DFT results

Task: estimate the DFT (PBEsol) result for a (110) surface slab of WRh8 (about 11 Å thick ({100} on the underlying cubic axes)).
Answer: N(E) within ~0.2 eV of EF 1.206 states/eV per atom

Q: What does r²SCAN+SOC give for a (110) slab of monoclinic Ta5Pt (space group C2/m) (12.7 Å film)?
A: The N(E) within ~0.2 eV of EF is 0.714 states/eV per atom.

Task: estimate the HISS result for tetragonal ordered Mg0.5Zn0.5O (space group P-4m2).
Answer: calculated band gap 4.36 eV
Experiment gives Mg0.5Zn0.5O (alloy, P63mc) a band gap of 4.5 eV (film).

Task: estimate the hybrid DFT (HSE06) result for the point defect N_O in rhombohedral La3ScO (space group R-3m) (1 in 7).
Answer: substitution energy E_sub 3.08 eV

Q: What does r²SCAN+SOC give for the point defect V_N (q = 0) (site 4 of 4) in orthorhombic Ta6NbN7 (space group Amm2) (28-atom cell)?
A: The N(E) within ~0.4 eV of EF is 0.191 states/eV per atom.

Task: estimate the HSEsol result for CaZn2GaSi (space group I-4m2).
Answer: N(E) within ~0.2 eV of EF 0.177 states/eV per atom

Task: estimate the LDA+U result for the point defect O_i (q = 0) in rhombohedral LiLa2FeO6 (space group R-3) (40-atom cell) (remark: not the ground state).
Answer: M_tot per cell 12 μ_B and maximum spin magnetic moment on a single atom 2.902 μ_B

Task: estimate the hybrid DFT (HSE06) result for a (110) slab of tetragonal Ti3Au5 (space group P4/mmm) (12.0 Å film).
Answer: N(E) within ~0.2 eV of EF 0.395 states/eV per atom, spin polarisation in the vicinity of the Fermi level -2.54 % and maximum spin magnetic moment on a single atom 1.417 μ_B

Q: What does DFT (r2SCAN) give for a (100) slab of monoclinic Mg2Sn2GeO8 (space group C2/m) (10.0 Å film)?
A: The IP is 6.68 eV.

Q: What does hybrid DFT (HSE06) give for the point defect Sb_Bi in rhombohedral RbLi2BiCl6 (space group R-3) (1 in 4)?
A: The calculated largest spacing between adjacent energy levels near the Fermi level is 4.201 eV and the calculated occupied-unoccupied gap is 4.201 eV.

Task: estimate the DFT (r2SCAN) result for orthorhombic NbWMo2Si2Ge6 (space group Imm2).
Answer: volume 14.9 Å3/atom

Task: estimate the DFT (r2SCAN) result for Ti6Si2CN2 (space group C2) (remark: doubtful: the cell and its end members may not have kept one structure).
Answer: formation energy referenced to the C2/m phases of Ti6C3N2 and Ti6Si3N2 221.4 meV per atom

Q: What does hybrid DFT (HSE06) give for a (001) slab of orthorhombic CaIrInGa2Al (space group Pmma) (14.2 Å film)?
A: The workfunction is 3.13 eV.

Task: estimate the HSEsol result for a (100) slab of monoclinic KMnF3 (potassium manganese fluoride) (space group P21/m) (8.8 Å film) (remark: not the ground state).
Answer: E_vac − E_CBM 1.91 eV

Q: What does hybrid DFT (HSE06) give for the point defect As_Se (q = 0) in a sheet of AsSeCl (36-atom cell)?
A: The calculated largest spacing between adjacent energy levels near the Fermi level is 1.769 eV and the maximum spin magnetic moment on a single atom is 0.100 μ_B.

Task: estimate the DFT (r2SCAN) result for Ag substituting for Cu in MgCu2O3 (space group Pmmn) (1 in 16).
Answer: N(E) within ~0.4 eV of EF 0.333 states/eV per atom